Computed values

Formula	Symmetry	Case	Method	Result	observed
VSi5C6	P3m1	spins ferromagnetic	DFT-LDA	electronic density of states near the Fermi level (within about 0.4 eV) 0.185 states/eV per atom; largest local spin magnetic moment μ_spin 0.001 Bohr magnetons	-
cubic CaTiO3	Pm-3m	-	DFT (PBE)	atomic volume 11.7 Å³ per atom	CaTiO3 (Pnma): volume 11.17 Å³/atom (298 K, diffraction)
Zr2PbSiO8	I-4m2	-	DFT (PBEsol)	atomic volume 12.4 Å³ per atom	-
Ba2ZrTiO6 (barium zirconium titanium oxide)	P4/mmm	-	MACE-MPA-0+D3(BJ) (machine-learned potential)	atomic volume 14.0 Å³ per atom	-